| Crystal | Symmetry | Case | Functional | Remark | top zone-centre optical mode [cm-1] | expt. |
|---|---|---|---|---|---|---|
| RbBrI6 | R-3m | - | LDA | without LO-TO splitting | 192 | - |
| Pt6FeIr | P-3m1 | - | MACE-MPA-0 (machine-learned potential) | without LO-TO splitting | 187 | - |
| Cd3PbS3Se | P4/mmm | - | PET-OMat-S (machine-learned potential) | without LO-TO splitting | 193 | - |
| MnRu3Ge4 | R3 | - | PET-OMat-S (machine-learned potential) | without LO-TO splitting | 287 | - |
| Zn3Bi2 | P-3m1 | - | MACE-MPA-0 (machine-learned potential) | without LO-TO splitting | 130 | - |
| BaSbSe2F | P2_1/c | - | SevenNet-l3i5+D3(BJ) (machine-learned potential) | without LO-TO splitting | 283 | - |
| AuGaGeSe4 | I-4 | - | MACE-MPA-0 (machine-learned potential) | without LO-TO splitting | 233 | - |
| MgAu4P2 | P4_2/mnm | - | MACE-MPA-0 (machine-learned potential) | without LO-TO splitting | 303 | - |
| GdLi2Au3 | P4/mmm | - | SevenNet-l3i5 (machine-learned potential) | without LO-TO splitting | 349 | - |
| Nb15Mn | Cmmm | - | MACE-MPA-0 (machine-learned potential) | without LO-TO splitting | 228 | - |
| Ta2Ag9Ni | P4/mmm | - | PBEsol | without LO-TO splitting | 182 | - |
| Pd3CoPtNi7 | Pmm2 | - | EAM (force field) | without LO-TO splitting | 273 | - |
| Co3Pd | Pmmn | - | SevenNet-l3i5 (machine-learned potential) | without LO-TO splitting | 256 | - |
| RbPuCO5 | P6_3/mmc | - | MACE-MPA-0 (machine-learned potential) | without LO-TO splitting | 1458 | - |
| cyclohexasulfur (S) | - | at 1 GPa | PET-OMAD-S+D3(BJ) (machine-learned potential) | without LO-TO splitting | 444 | S (R-3) at ambient pressure: highest zone-centre phonon = 471 cm⁻¹ (183 K, Raman) |
| ScTi4Mg5 | P4/mmm | - | PET-OMat-S (machine-learned potential) | without LO-TO splitting | 270 | - |
| LiCrTe2 | P-3m1 | - | PET-OMat-S (machine-learned potential) | without LO-TO splitting | 248 | - |
| ScAl2Ga2N5 | I-4m2 | - | MACE-MPA-0+D3(BJ) (machine-learned potential) | without LO-TO splitting | 786 | - |
| LaAu2ZnSb | P4/nmm | - | MACE-MPA-0 (machine-learned potential) | without LO-TO splitting | 188 | - |
| RuPtAgAl | F-43m | - | rVV10 | without LO-TO splitting | 210 | - |
| MgHgPt3Si | R3m | - | PET-OMAD-S (machine-learned potential) | without LO-TO splitting | 344 | - |
| Ba2Mo2CO5 | P4/mmm | - | MACE-MPA-0 (machine-learned potential) | without LO-TO splitting | 578 | - |
| C4H11NO2 | P21/c | at 1.5 GPa | rVV10 | without LO-TO splitting | 3381 | - |
| ScMo2B6 | P6/mmm | - | SevenNet-l3i5 (machine-learned potential) | without LO-TO splitting | 857 | - |